DFT results

orthorhombic GaPd2Y [Pnma] / r2SCAN meta-GGA / density: 8.47 g/cm³ / energy above competing phases: -14 meV/atom / cohesive energy: 4.71 eV/atom / states at Fermi level: 0.57 per eV per atom
tetragonal PdP2O6 [I4_122] / DFT (PBE) / volume: 28.8 Å³ per atom; vs expt.: PdP2O6 (Pmna): volume 13.41 Å³/atom (diffraction)
monoclinic Mn3MgSr2Sb4 [C2] / r2SCAN meta-GGA / density: 4.90 g/cm³ / energy above competing phases: 5 meV/atom / cohesive energy: 3.26 eV/atom
orthorhombic V2LiF5 [Imm2] / r²SCAN+U / largest atomic moment: 2.26 μB / magnetisation: 0.00 T / lead of parallel spins over the best other order: -5 meV per magnetic atom
rhombohedral Rb5Te2Br [R3m] / r2SCAN meta-GGA / calculated band gap: 2.12 eV
triclinic BaP2O6 [P1] / r2SCAN meta-GGA / formation energy: -2.71 eV per atom
monoclinic ZrSe2S [P2_1/m], gap: HSE06, wavelength: 589, thickness: 500 / r²SCAN+rVV10 with independent particles and HSE06's gap, where absorption reaches 1 per μm (remark: by direct transitions alone, 0.38 eV above the indirect gap) / photon energy at which absorption reaches 1 per μm: 1.66 eV
monoclinic PtOsNp [Cm] / DFT (PBE) / volume: 18.4 Å³ per atom
K2LiAlSb2 [Ibam] / DFT (PBE) / volume: 30.6 Å³ per atom
double perovskite MgPb2TeO6 [Fm-3m] / DD-r²SCANH with spin-orbit coupling / excess of the least direct gap over the band gap by DD-r2SCANH: 0.00 eV
orthorhombic HfTlCsO3 [Cmcm] / r2SCAN meta-GGA / magnetic moment: 0.00 μB per atom
orthorhombic LuOCl [Pmmn] / HSE06 hybrid DFT / volume: 23.1 Å³ per atom
Ba3Ho4O9 [R3] / DFT (PBEsol) / volume: 16.4 Å³ per atom; vs expt.: volume 16.86 Å³/atom (diffraction)
Li7Rh5Ir2B4 [Amm2] / r2SCAN meta-GGA / formation energy: -0.43 eV per atom
Ba2SrV2O8 [R-3m], compare: mixture / RPBE against the same mixture / energy in RPBE above the mixture of its competing phases: 11 meV per atom
Tl2AgFeF6 [P4/m] / r²SCAN+U / volume: 16.6 Å³ per atom
tetragonal Mn2NaCsAs2 [P4/nmm] / HSE06 hybrid DFT / band gap by HSE06: 1.51 eV
monoclinic PbCsCl3 [C2/c] / r²SCAN+rVV10 / magnetic moment: 0.00 μB per atom
YbZnF4 [I41/a] / r2SCAN meta-GGA / calculated band gap: 0.00 eV
hexagonal Ta2LuB6 [P6/mmm] / r2SCAN meta-GGA / formation energy: -0.80 eV per atom
hexagonal TlHgMg2 [P6_3/mmc] / r2SCAN meta-GGA / density: 8.13 g/cm³ / energy above competing phases: 62 meV/atom / cohesive energy: 1.60 eV/atom / states at Fermi level: 0.34 per eV per atom
monoclinic AuAgLi2S2 [C2/c] / DFT (PBEsol) / volume: 18.3 Å³ per atom
tetragonal Tb2Ba3O5Cl2 [I4/mmm] / HSE06 hybrid DFT (remark: 4f levels left out) / calculated band gap: 4.98 eV
cubic BiGdRa2O6 [Fm-3m] / r2SCAN meta-GGA (remark: the magnetic order is undecided) / largest atomic moment: 6.83 μB / magnetisation: 0.00 T / lead of parallel spins over the best other order: 0.0 meV per magnetic atom